## pyrochlore Yb2Ti2O7
r2SCAN results
pressure derivative of the band gap: 9.4 meV/GPa
theoretical band gap volume deformation potential: -1.91 eV
theoretical dE_g^dir/d ln V: -1.91 eV
fractional change in magnetic moment per fractional change in volume: 0.07
incompressibility K: 204 GPa
experimental value: bulk modulus = 219 GPa (high-pressure X-ray diffraction)

## C4H12ORe (No. 15)
r2SCAN+rVV10 results
pressure derivative of the band gap: -48.5 meV/GPa
theoretical band gap volume deformation potential: 0.56 eV
theoretical dE_g^dir/d ln V: 0.41 eV
fractional change in magnetic moment per fractional change in volume: 0.06
incompressibility K: 11.5 GPa

## MgHgSe2 (No. 31)
r2SCAN+rVV10 results
pressure derivative of the band gap: 47.1 meV/GPa
theoretical band gap volume deformation potential: -2.41 eV
theoretical dE_g^dir/d ln V: -2.49 eV
incompressibility K: 51.1 GPa

## Tl3Sr2PaS6 (No. 12)
r2SCAN+rVV10 results
pressure derivative of the band gap: -44.6 meV/GPa
theoretical band gap volume deformation potential: 1.85 eV
theoretical dE_g^dir/d ln V: 1.41 eV
incompressibility K: 41.5 GPa

## Na2Cd(SO4)2·2H2O (No. 14)
r2SCAN results
pressure derivative of the band gap: 100 meV/GPa
theoretical band gap volume deformation potential: -4.16 eV
theoretical dE_g^dir/d ln V: -4.75 eV
incompressibility K: 41.5 GPa

## La2NSeF (No. 12)
r2SCAN results
pressure derivative of the band gap: 27.2 meV/GPa
theoretical band gap volume deformation potential: -1.63 eV
incompressibility K: 59.8 GPa

## apatite-type Ba5(PO4)3Br
r2SCAN results
pressure derivative of the band gap: 64.0 meV/GPa
theoretical band gap volume deformation potential: -4.09 eV
theoretical dE_g^dir/d ln V: -4.28 eV
incompressibility K: 64.0 GPa

## Ba2(NO3)(OH)3 (No. 189)
r2SCAN results
pressure derivative of the band gap: -90.7 meV/GPa
theoretical band gap volume deformation potential: 4.49 eV
theoretical dE_g^dir/d ln V: 4.49 eV
incompressibility K: 49.5 GPa

## Na6Pb3P4S16 (No. 160)
r2SCAN results
pressure derivative of the band gap: -39.2 meV/GPa
theoretical band gap volume deformation potential: 0.97 eV
theoretical dE_g^dir/d ln V: 0.83 eV
incompressibility K: 24.7 GPa

## MgFeCrO4 (No. 91)
r2SCAN+U results
pressure derivative of the band gap: -2.2 meV/GPa
theoretical band gap volume deformation potential: 0.43 eV
theoretical dE_g^dir/d ln V: -0.04 eV
fractional change in magnetic moment per fractional change in volume: 0.19
incompressibility K: 192 GPa

## BaHfSe2S (P4/mmm)
r2SCAN+rVV10 results
pressure derivative of the band gap: -25.5 meV/GPa
theoretical band gap volume deformation potential: 1.88 eV
theoretical dE_g^dir/d ln V: 2.58 eV
incompressibility K: 73.9 GPa

## PbCu(SO4)(OH)2 (No. 11)
r2SCAN+rVV10 results
pressure derivative of the band gap: 1.0 meV/GPa
theoretical band gap volume deformation potential: -0.05 eV
theoretical dE_g^dir/d ln V: -0.18 eV
fractional change in magnetic moment per fractional change in volume: 0.02
incompressibility K: 51.4 GPa

## AgNbO(SeO3)2 (No. 63)
r2SCAN+rVV10 results
pressure derivative of the band gap: -32.5 meV/GPa
theoretical band gap volume deformation potential: 1.51 eV
theoretical dE_g^dir/d ln V: 1.51 eV
incompressibility K: 46.3 GPa

## In2GeS4 (No. 62)
r2SCAN results
pressure derivative of the band gap: 95.4 meV/GPa
theoretical band gap volume deformation potential: -4.09 eV
theoretical dE_g^dir/d ln V: -4.09 eV
incompressibility K: 42.9 GPa

## Ca(H2PO4)2·H2O (No. 2)
r2SCAN+rVV10 results
pressure derivative of the band gap: 43.2 meV/GPa
theoretical band gap volume deformation potential: -1.88 eV
theoretical dE_g^dir/d ln V: -1.63 eV
incompressibility K: 43.4 GPa

## C4H6AgN3O5 (No. 62)
r2SCAN+rVV10 results
pressure derivative of the band gap: -137 meV/GPa
theoretical band gap volume deformation potential: 3.54 eV
theoretical dE_g^dir/d ln V: 3.88 eV
incompressibility K: 25.8 GPa

## Gd2(C2O4)(HPO3)2·4H2O (No. 2)
r2SCAN results
pressure derivative of the band gap: 11.7 meV/GPa
theoretical band gap volume deformation potential: -0.44 eV
theoretical dE_g^dir/d ln V: 0.20 eV
fractional change in magnetic moment per fractional change in volume: 0.00
incompressibility K: 37.6 GPa

## Co2ScSnO6 (No. 146)
r2SCAN+U results
pressure derivative of the band gap: 1.9 meV/GPa
theoretical band gap volume deformation potential: -0.34 eV
theoretical dE_g^dir/d ln V: 0.19 eV
fractional change in magnetic moment per fractional change in volume: 0.91
incompressibility K: 184 GPa

## MgGaF5 (No. 71)
r2SCAN results
pressure derivative of the band gap: 69.4 meV/GPa
theoretical band gap volume deformation potential: -7.03 eV
theoretical dE_g^dir/d ln V: -7.03 eV
incompressibility K: 101 GPa

## C3H6Br2Cu2N6 (No. 11)
r2SCAN+rVV10 results
pressure derivative of the band gap: 115 meV/GPa
theoretical band gap volume deformation potential: -2.26 eV
theoretical dE_g^dir/d ln V: -2.26 eV
incompressibility K: 19.6 GPa

## Zn(C2NF3)2(AsF6)2 (No. 14)
r2SCAN+rVV10 results
pressure derivative of the band gap: -20.1 meV/GPa
theoretical band gap volume deformation potential: 0.30 eV
theoretical dE_g^dir/d ln V: 0.33 eV
incompressibility K: 15.1 GPa

## InGaSeS (No. 164)
r2SCAN+rVV10 results
pressure derivative of the band gap: -17.0 meV/GPa
theoretical band gap volume deformation potential: 0.47 eV
theoretical dE_g^dir/d ln V: 0.47 eV
incompressibility K: 27.8 GPa

## MgGa2Te4 (I-42m)
r2SCAN+rVV10 results
pressure derivative of the band gap: 24.0 meV/GPa
theoretical band gap volume deformation potential: -0.79 eV
theoretical dE_g^dir/d ln V: -0.79 eV
incompressibility K: 33.0 GPa

## NbIrCuIn (No. 216)
r2SCAN results
pressure derivative of the band gap: 4.2 meV/GPa
theoretical band gap volume deformation potential: -0.83 eV
theoretical dE_g^dir/d ln V: -1.31 eV
incompressibility K: 196 GPa

## Sr2InReN4 (No. 2)
r2SCAN results
pressure derivative of the band gap: -43.1 meV/GPa
theoretical band gap volume deformation potential: 2.45 eV
incompressibility K: 56.8 GPa

## Cd3TeS2 (Fdd2)
r2SCAN+rVV10 results
pressure derivative of the band gap: 46.0 meV/GPa
theoretical band gap volume deformation potential: -2.52 eV
theoretical dE_g^dir/d ln V: -2.52 eV
incompressibility K: 54.7 GPa

## Ba4TiP4 (No. 218)
r2SCAN+rVV10 results
pressure derivative of the band gap: -30.3 meV/GPa
theoretical band gap volume deformation potential: 1.38 eV
theoretical dE_g^dir/d ln V: 1.38 eV
incompressibility K: 45.4 GPa

## NaBaP3O6N3H3 (C2/m)
r2SCAN results
pressure derivative of the band gap: 76.5 meV/GPa
theoretical band gap volume deformation potential: -3.81 eV
theoretical dE_g^dir/d ln V: -4.99 eV
incompressibility K: 49.7 GPa

## CuNiGe2O6 (C2/c)
r2SCAN+U results
pressure derivative of the band gap: -10.9 meV/GPa
theoretical band gap volume deformation potential: 1.22 eV
theoretical dE_g^dir/d ln V: 1.20 eV
fractional change in magnetic moment per fractional change in volume: 0.00
incompressibility K: 112 GPa

## NaCuPO4 (P212121)
r2SCAN results
pressure derivative of the band gap: -11.5 meV/GPa
theoretical band gap volume deformation potential: 0.51 eV
theoretical dE_g^dir/d ln V: 0.60 eV
fractional change in magnetic moment per fractional change in volume: -0.04
incompressibility K: 44.9 GPa

## CaAg3F6 (No. 65)
r2SCAN results
pressure derivative of the band gap: -10.9 meV/GPa
theoretical band gap volume deformation potential: 0.71 eV
theoretical dE_g^dir/d ln V: 0.63 eV
fractional change in magnetic moment per fractional change in volume: 0.68
incompressibility K: 65.1 GPa

## TaF5 (C2/m)
r2SCAN+rVV10 results
pressure derivative of the band gap: -24.1 meV/GPa
theoretical band gap volume deformation potential: 0.47 eV
theoretical dE_g^dir/d ln V: 0.79 eV
incompressibility K: 19.5 GPa